rhombohedral ZnSiN₂ (zinc silicon nitride) in R3m by SevenNet-l3i5+D3(BJ) (machine-learned potential) (remark: without LO-TO splitting) → highest Γ-point phonon frequency 1046 cm-1
trigonal Zn₂STe in P3m1 by PET-OMat-S (machine-learned potential) → volume 24.8 Å³/atom
BaCu2S2 in I4/mmm, +1% biaxial strain in the (001) plane by PET-OMat-S+D3(BJ) (machine-learned potential) → volume 18.7 Å³/atom [experiment: unstrained BaCu2S2 (Pnma): volume 19.67 Å³/atom (diffraction)]
hexagonal RhRu₅ in P-6m2 by DFT (r2SCAN) → (ρλ)_c 5.408 10⁻¹⁶ Ω m²
Ti₂GaC MAX phase in P6₃/mmc by DFT (r2SCAN) → volume 13.6 Å³/atom
cubic KTaO₃ (potassium tantalum oxide) in Pm-3m, +0.75% biaxial strain in the (001) plane by DFT-PBEsol → energy difference ΔE with respect to the unstrained lattice 2.006 meV per atom, mean in-plane stress σ_∥ (positive = tensile) 3.634 GPa
trigonal CaSn₂Sb₂ in P-3m1 by DFT-PBEsol → volume 30.9 Å³/atom
rhombohedral barium titanium oxide, -3% uniaxial strain along [0001] by rigid-ion Morse (force field) (remark: doubtful) → volume 12.6 Å³/atom [experiment: unstrained BaTiO3 (R3m): volume 12.85 Å³/atom (diffraction)]
cubic Mg₂Si (magnesium silicide) in Fm-3m, -0.5% biaxial strain in the (110) plane by DFT (LDA) (remark: doubtful: the gap is so narrow that the bands may be crossed or inverted) → theoretical minimum vertical band gap 2.010 eV [experiment: unstrained Mg2Si (Fm-3m): smallest direct gap 2.17 eV]
tetragonal LaCo₂B₂ in I4/mmm by PET-OMat-S (machine-learned potential) → volume 13.2 Å³/atom
hexagonal YAuGe in P6₃mc, on the lattice of LuAuGe by DFT-PBEsol → theoretical energy band gap 0.00 eV [experiment: unstrained YAuGe (P63mc): band gap 0 eV (a metal, no gap)]
L12 YIn₃, on the lattice of YSn3 by DFT (r2SCAN) → ν (Hill average) 0.295, polycrystalline P-wave velocity 3.333 km/s, S-wave velocity of the polycrystalline material 1.797 km/s, Debye characteristic temperature from elastic data 201.8 K